KSTl (Pnma) by PET-OMat-S (machine-learned potential) -> formation energy per atom -0.73 eV/atom
Cu3FeSe4 (P-43m) by r2SCAN -> magnetization M 0.38 μB per atom
AgAuAl2S4 (P3m1), 3 + 3 superlattice by HSE06 -> D_calc 5.537 g/cm³, mean nearest-neighbour (NN) spacing 2.392 Å, cell length a 3.511 Å, unit-cell edge length c 41.05 Å, average distance from Ag to its 4 nearest neighbors 2.650 Å, average distance from Au to its 4 nearest neighbors 2.645 Å
CuPdSe2Te2 (P2), 4/4 superlattice by HSE06 -> theoretical E_gap 0.00 eV
SSb2Se2, isolated sheet, bilayer, 180° twist, Se on top of S by HSE06+D3 -> theoretical E_gap 0.73 eV
Sc2Ag2Cu2InGa (P-4m2), 3 + 3 superlattice by PBEsol -> density of states N(E) averaged over approximately EF ± 0.4 eV 0.371 states/eV per atom
Cu3NiPd2Pt2 (P4mm), 1/1 superlattice by LDA -> atomic volume 12.7 A^3/atom
Br2NP (Cmc21) by rev-vdW-DF2 -> atomic volume 27.5 A^3/atom [measured: Br2NP (Pnma): volume = 26.63 Å³/atom (diffraction)]
orthorhombic CuO2Sr by AM05+U -> density of states N(E) averaged over approximately EF ± 0.4 eV 0.178 states/eV per atom
NiAs-type aluminum monophosphide by PBEsol -> bulk elastic modulus 111 GPa [measured: AlP (F-43m): bulk modulus = 95 GPa]
Br2Cl2Li2Mn (Pmm2), 2/2 superlattice by r2SCAN -> atomic volume 21.8 A^3/atom
Cr6CuPt (P-4m2), 2/2 superlattice by optB86b-vdW (remark: doubtful: it includes the strain energy of another functional's geometry) -> formation energy per atom 0.11 eV/atom
YCoFeSi2 (I-4m2) by WC (remark: doubtful: it includes the strain energy of another functional's geometry) -> formation energy per atom -0.82 eV/atom
A15 Nb3Te by HSE06 -> theoretical E_gap 0.00 eV [measured: band gap = 0 eV (A15, a metal, no gap)]
nickel(IV) oxide, isolated sheet, bilayer, parallel stacking, O above subsurface O by LDA -> bilayer binding energy 0.170 J m-2
AlCu3GaHf2Ni (P3m1), 3/3 superlattice by PBEsol -> atomic volume 14.6 A^3/atom